Simulation summary

DFT (LDA) predicts that Sn₂O₃ (R3̄) (-1.2% biaxial strain in the (0001) plane) has a calculated E_g^dir of 2.617 eV.
DFT-PBEsol predicts that TiPd₂In (Fm3̄m) has a lowest zone-center optical phonon frequency (negative if imaginary) of 86.99 1/cm.
DFT-PBEsol gives CuPb2As3 (Cc) (+3% biaxial strain in the (010) plane) (remark: doubtful) an energy relative to the unstrained structure of 13.00 meV per atom.
GW (G₀W₀@HSE06) predicts that wurtzite BP (+1% uniaxial strain along [11-20]) has a calculated E_g^dir of 3.798 eV. As measured, BP (F-43m) has a smallest direct gap of 4.25 eV (film, photo- and electroreflectance).
PET-OMat-S (machine-learned potential) predicts that ordered NaZnGe₀.₅Sn₀.₅ (P6̄m2) has a formation enthalpy of -0.07 eV/atom.
vdW-DF3-opt2 predicts that NaBiSTe (R3m) (remark: doubtful: it includes the strain energy of another functional's geometry) has a formation enthalpy of -0.69 eV/atom.
OFR2 predicts that ordered TiSi₀.₅Ge₀.₅ (Cmmm) has a N(E) within ~0.2 eV of E_F of 0.589 states/eV per atom.
vdW-DF2 gives V₂Pd₅Pt (I4/mmm) (remark: not the ground state) a volume per atom of 16.2 Å3/atom.
DFT-PBEsol gives SrMg3SnN4 (Cm) a calculated E_g^dir of 0.954 eV.
DFT-PBEsol gives Ba2ScNaO4 (P4/mmm) (remark: doubtful) a static dielectric constant ε_0 of 33.5.
DFT-r2SCAN predicts that LiMoOsAl (F4̄3m) (+2.4% biaxial strain in the (001) plane, other dimensions held) has a N(E) within ~0.2 eV of E_F of 0.101 states/eV per atom, an energy relative to the unstrained structure of 20.76 meV per atom and a mean in-plane stress (negative in compression) of 9.540 GPa.
DFT-PBEsol predicts that Cu₂HgSiSe₄ (I4̄2m) has a lowest zone-center optical phonon frequency (negative if imaginary) of 34.38 1/cm, a directionally averaged lattice thermal conductivity κ_L at 300 K of 1.966 W m⁻¹ K⁻¹, an in-plane (⊥ c) lattice thermal conductivity at 300 K of 2.126 W m⁻¹ K⁻¹ and an orientation-averaged phonon thermal conductivity at 300 K for isotopically pure material of 1.978 W m⁻¹ K⁻¹.